First-principles data

DFT-LDA predicts that 1T-SnSe2 (P-3m1) (-0.5% biaxial strain in the (0001) plane) has a volume per atom of 25 Å³ per atom. As measured, unstrained SnSe2 (P-3m1) has a volume of 25.74 Å³/atom (diffraction). GGA-PBEsol predicts that 15R-ZnS has a volume per atom of 19 Å³ per atom. In experiments on it, the volume is 19.85 Å³/atom (15-layer polytype, diffraction). MACE-MPA-0 (machine-learned potential) predicts that vacancy-ordered double perovskite Rb2SnCl6 (Fm-3m) (uniaxial [110] strain of +1.5%) has a volume per atom of 32 Å³ per atom. Experimentally, unstrained Rb2SnCl6 (Fm-3m) has a volume of 28.94 Å³/atom (diffraction). GGA-PBEsol gives zinc blende AlP a volume per atom of 20 Å³ per atom. GGA-PBEsol predicts that ZrGeSi2O8 (C2/m) (+0.8% biaxial strain in the (001) plane) has a volume per atom of 9 Å³ per atom. PBE+D3(BJ) predicts that AlB7Sb8 (P-6m2) has a volume per atom of 23 Å³ per atom. AM05 predicts that C1 O8 Si3 (P3m1) has a volume per atom of 15 Å³ per atom. PET-OMat-S (machine-learned potential) gives Au1 Ga1 Se1 Te1 (I212121) a volume per atom of 28 Å³ per atom. CHGNet 0.3.0 (machine-learned potential) gives hcp Zn (P63/mmc) a volume per atom of 15 Å³ per atom. As measured, it has a volume of 15.21 Å³/atom (diffraction). GGA-PBE predicts that Hf1 O6 Sr2 Ti1 (I4/m) has a volume per atom of 13 Å³ per atom. GGA-PBEsol gives perovskite Ti3AlC a volume per atom of 14 Å³ per atom. GGA-PBE gives HgCdSe2 (P3m1) (at 3 GPa) a volume per atom of 28 Å³ per atom.